DFT results

PbSi3Ge4 (R3m), -0.75% biaxial strain in the (0001) plane by rev-vdW-DF2 -> volume 24.4 Å³/atom
Ba3 Cd1 Sb4 Zn1 (Cm) by LDA+U -> volume 32.0 Å³/atom
Nb1 Pt1 Ti2 (Fm-3m) by DFT (PBEsol) -> volume 15.5 Å³/atom
Ag1 Au1 Br2 Cl2 (P-1) by r2SCAN+D3(BJ) -> volume 26.0 Å³/atom
K1 Na2 Sb1 (Fm-3m), (001) plane strained biaxially by -0.8% by PET-MAD-S 1.6 (machine-learned potential) -> volume 28.1 Å³/atom
Ag2 Ga1 In1 Se1 Te3 (P1), under 6 GPa by HISS+SOC -> volume 27.6 Å³/atom
In5AlSb5As (P3m1) by DFT (PBEsol) -> volume 32.6 Å³/atom
w-boron nitride (P63mc), (11-20) plane strained biaxially by +1% by r2SCAN+D3(BJ) -> volume 6.0 Å³/atom [measured: unstrained BN (F-43m): volume = 5.91 Å³/atom (diffraction)]
Sc2InAlN4 (P4mm) by DFT (r2SCAN) -> volume 11.1 Å³/atom
Cl6 In2 Na1 Y1 (R3) by hybrid DFT (HSE06) -> volume 30.6 Å³/atom
Al1 B1 N1 P1 (P3m1), under 5 GPa by vdW-DF-cx -> volume 11.3 Å³/atom
MgAl8 (I4/mmm) by N12 -> volume 16.5 Å³/atom
Ir1 Ni1 W2 (Pmm2), uniaxial strain ∥ [100]: -1.5% by BEEF-vdW -> volume 14.4 Å³/atom
tetragonal silver tetraiodocadmate (I-42m), (100) plane strained biaxially by -1.2% by OFR2 -> volume 36.0 Å³/atom
K2PdSe2 (Cmc21) by SevenNet-0 (machine-learned potential) -> volume 28.8 Å³/atom
Al4 Ga1 In1 P6 (P3m1), (0001) plane strained biaxially by -1% by MS0 -> volume 21.0 Å³/atom